{"formula": "STi2", "sg": "P63/mmc", "case": "on the lattice of Hf2S", "xc": "HSE12", "density of states within about 0.2 eV of the Fermi level [states/eV per atom]": 0.454}
{"formula": "Cu4Ti3", "sg": "I4/mmm", "case": "+0.5% uniaxial strain along [001]", "xc": "HISS", "density of states within about 0.2 eV of the Fermi level [states/eV per atom]": 0.305, "spin polarisation near the Fermi level [%]": 4.84, "largest spin moment on one atom [μB]": 0.698, "energy relative to the unstrained cell [meV/atom]": 0.148, "uniaxial stress, positive in tension [GPa]": 0.714, "experimental value": "unstrained Cu4Ti3 (I4/mmm): ordered moment 0.17 μB (single crystal, for Ti, 5 K, single-crystal neutron diffraction)"}